First-principles data

Sc$_3$ZrO (scandium zirconium oxide) (Pm$\bar{3}$m)
functional: r²SCAN
remark: without LO-TO splitting
highest zone-center phonon frequency: 336 cm-1

Co2PdPtNi8 (C2/m)
functional: HSE
remark: doubtful: the cells may be in different spin or electronic states, so their differences needn't come from the stated change
net magnetic moment: 1.02 μB/atom

CdHg$_3$ZnS$_5$ (cadmium mercury zinc sulfide) (R3m)
functional: PET-OMat-S (machine-learned potential)
elastic constant C44: 16.32 GPa
Poisson's ratio (Hill average): 0.347
longitudinal speed of sound in a polycrystal: 3.540 km/s
transverse speed of sound in a polycrystal: 1.715 km/s
elastic Debye temperature: 195.2 K

ordered Nb$_{0.5}$Ta$_{0.5}$Al (Cmmm)
functional: GGA-PBEsol
lowest optical phonon at the zone centre (negative if imaginary): 93.81 cm⁻¹

AuGeBi (P3m1)
functional: WC
lowest optical phonon at the zone centre (negative if imaginary): 79.99 cm⁻¹

PdNiGe$_2$Si$_2$ (R$\bar{3}$m), in the CoNiGe$_2$Si$_2$ lattice
functional: GGA-PBEsol
density of states within about 0.2 eV of the Fermi level: 0.323 states/eV per atom

Pb4GeSn3 (Amm2)
functional: HSE
volume: 36.7 Å³/atom

intermetallic YNbAl$_4$ (F$\bar{4}$3m)
functional: r²SCAN
volume: 17.8 Å³/atom

AsNO (I2$_1$2$_1$2$_1$)
functional: GGA-PBEsol
remark: without LO-TO splitting
highest zone-center phonon frequency: 938 cm-1

TiRh2In (P4/mmm)
functional: GGA-PBEsol
volume: 15.4 Å³/atom

intermetallic Zr$_2$Al (I4/mcm), uniaxially strained by +3% along [100]
functional: MACE-MPA-0 (machine-learned potential)
lowest optical phonon at the zone centre (negative if imaginary): 36.98 cm⁻¹

zinc-blende CdS (F-43m), -1.5% uniaxial strain along [111]
functional: DD-r²SCANH
computed band gap: 2.40 eV
lab value: unstrained CdS (F-43m): band gap 2.5 eV